DFT-LDA gives BiSc3Se6 [Pm] a volume per atom of 23.9 Å³/atom.
GGA-PBEsol gives PdNi2Zn [P4/mmm] a near-Fermi-level density of states (DOS, window half-width ≈ 0.2 eV) of 0.959 states/eV per atom, a spin polarisation near the Fermi level of -45.29 %, a Hill-averaged shear modulus GH of 67.86 GPa, an E_VRH of 182.0 GPa, a C11 of 237.9 GPa and a C12 of 178.5 GPa.
GGA-PBEsol predicts that ordered In0.2Ga0.8P0.4As0.6 [I-4m2] has a formation enthalpy of -0.30 eV/atom.
optB88-vdW predicts that Y3TaN4 [Cmmm] has a calculated energy band gap of 0.00 eV.
M06 gives GaNbO4 [Pnc2] a calculated energy band gap of 5.57 eV.
r²SCAN predicts that ScHfAl [P4/nmm] (same cell size and shape as ScHfSn) has a bulk resistivity at room temperature of 77.5 μΩ cm.
HSE predicts that InSnCu4 [F-43m] has a bulk modulus of 97 GPa.
PET-OMat-S (machine-learned potential) gives B2Al2NAsP2 [C2] a volume per atom of 13.9 Å³/atom.
r²SCAN predicts that MgAgAs-type TiPtGe (uniaxial strain ε = +1.5% along [110]) has a volume per atom of 17.6 Å³/atom.
PET-MAD-S 1.6+D3(BJ) (machine-learned potential) gives ordered In0.5Ga0.5S0.25Te0.5Se0.25 [Pm] a volume per atom of 29.1 Å³/atom.
r²SCAN predicts that RbCdYF6 [P312] has a unit-cell edge length a of 6.011 Å, a density of 3.704 g/cm3 and an average nearest-neighbor distance of 2.262 Å.
PET-MAD-S 1.6 (machine-learned potential) predicts that ordered Hg0.6Zn0.4Se [Imm2] has a lowest ω_opt(Γ) (< 0 if imaginary) of 21.21 1/cm, an average lattice thermal conductivity at 300 K of 0.660 W/m·K and an average κL at 300 K (isotopically pure) of 0.663 W/m·K.
DFT-LDA gives MnAl [Pm-3m] (+1.6% biaxial strain in the (110) plane) a lowest ω_opt(Γ) (< 0 if imaginary) of 321.6 1/cm.
r²SCAN gives SrZn2F6 [P-31m] a calculated minimum direct energy gap of 5.575 eV.
GGA-PBEsol predicts that ScGaAl2N4 [P3m1] (-1.5% uniaxial strain along [0001]) has an energy difference ΔE with respect to the unstrained lattice of 1.982 meV/atom and a longitudinal stress in uniaxial tension (+) or compression (−) of -3.383 GPa.
HSE predicts that Co3RhSi8 [P422] has a formation enthalpy of -0.25 eV/atom.
DFT-LDA predicts that CaCu4Bi2 [R-3m] has a calculated energy band gap of 0.00 eV.
HISS gives ordered LaHg0.75Zn0.25 [P4/mmm] (at 8 GPa) a calculated energy band gap of 0.00 eV.
GGA-PBEsol predicts that KNa2Hg3SbP [R3m] has a near-Fermi-level density of states (DOS, window half-width ≈ 0.2 eV) of 0.413 states/eV per atom.
optB86b-vdW gives As2Se3 [P-3m1] a volume per atom of 23.6 Å³/atom. Measurements on As2Se3 (P21/c) find a volume of 25.93 Å³/atom (diffraction).
OFR2 predicts that MoRuAu [I4mm] has a near-Fermi-level density of states (DOS, window half-width ≈ 0.2 eV) of 0.888 states/eV per atom and a Fermi velocity averaged over the Fermi surface of 2.448 10⁵ m/s.
GGA-PBEsol gives PtAg5 [P-6m2] a volume per atom of 16.3 Å³/atom.
WC gives ZrRuRhZn [Pmmm] a calculated energy band gap of 0.00 eV.
SG4 gives AlGa2PAs2 [I-4m2] a hole conductivity effective mass (directional harmonic mean) of 0.171 m_0.